First-principles data

DFT (PBEsol) predicts that ordered In0.25Ga0.75N (P3m1) has a calculated band-gap energy of 0.68 eV. In the lab, In0.25Ga0.75N (alloy, wurtzite, P63mc) shows a band gap of 2.71 eV (film, spectroscopic ellipsometry).
optB86b-vdW predicts that an AsLiSe2(110) slab (C2/m) (10.9 Å thick) has a calculated band-gap energy of 0.52 eV. Experiment gives bulk AsLiSe2 (Cc) a band gap of 1.06 eV (powder).
DFT-LDA predicts that a CoNiSi4(100) slab (P4/nmm) (3.8 Å thick) (remark: doubtful: it includes the strain energy of another functional's geometry) has a surface energy per unit area of 1.86 J/m².
HSE06@PBE gives a (110) film of PbSe (about 13 Å thick) an E_vac − E_CBM of 3.68 eV.
optB88-vdW predicts that a substitutional Si dopant in diamond cubic Sn (site fraction 1/32) has an energy of substitution of 0.52 eV.
DFT-LDA predicts that an ordered Si0.5Ge0.5(001) slab (C2/c) (d_slab = 5.6 Å, hydrogen termination) (remark: doubtful: it includes the strain energy of another functional's geometry) has a surface energy referenced to the bulk and molecular H2 of 0.142 J/m².
PET-OMat-S (machine-learned potential) predicts that B3Ca3LiMgN6 (R-3m) has a Hill shear modulus of 65.67 GPa, a Young's modulus E in the Hill approximation of 158.5 GPa, a highest zone-center phonon frequency of the computed cell of 1747 cm⁻¹, a Poisson's ratio νH in the Hill approximation of 0.207, a longitudinal wave velocity of the polycrystalline aggregate of 8.276 km s⁻¹ and a S-wave velocity of the polycrystalline material of 5.032 km s⁻¹.
DFT (PBE) predicts that CHf2N (P-3m1) has an electronic DOS in a window of about ±0.2 eV centered on the Fermi energy of 0.287 states/eV per atom and an average Fermi velocity of 5.554 10⁵ m/s.
DFT (PBEsol) gives a neutral Nb-on-Y antisite defect (site 1 of 2) in ordered YTa0.5Nb0.5O4 (C2) (24-atom supercell) a M_tot per cell of 2 Bohr magnetons and a max. atomic spin moment ms of 0.785 Bohr magnetons.
PBE+D3(BJ) predicts that Bi incorporated on the W sublattice (site 3 of 3) in ordered W0.75Mo0.25S0.25Se1.75 (P3m1) (site fraction 1/9) (remark: doubtful) has a M_tot per cell of 0.357 Bohr magnetons and a max. atomic spin moment ms of 0.073 Bohr magnetons.
DFT-LDA predicts that ordered Cd0.25Hg0.75Te (P-43m) has a mixing energy relative to CdTe and HgTe in the F-43m structure of 2.740 meV per atom.
r²SCAN+rVV10 predicts that an Ag2BaS4Sn(010) slab (I222) (7.1 Å thick) (remark: doubtful: it includes the strain energy of another functional's geometry) has a surface energy per unit area of 0.41 J/m².
mBJ predicts that ordered Na0.75Li1.25O (P-43m) has a conduction-band effective mass of 0.64 m0.
DFT (PBE) gives a neutral Cl vacancy in vacancy-ordered double perovskite Rb2TeCl6 (Fm-3m) (36-atom cell) a M_tot per cell of 1 Bohr magnetons and a max. atomic spin moment ms of 0.297 Bohr magnetons.
vdW-DF-C09 predicts that a neutral vacancy on the In sublattice (site 1 of 2) in ε-InSe (32-atom cell, Se-rich growth conditions) (remark: doubtful: it includes the strain energy of another functional's geometry) has a defect formation enthalpy ΔHf of 1.40 eV.
DFT (PBEsol) predicts that a Hg2Te3Zn(010) slab (Imm2) (20.6 Å thick) has an ionisation energy of 4.94 eV.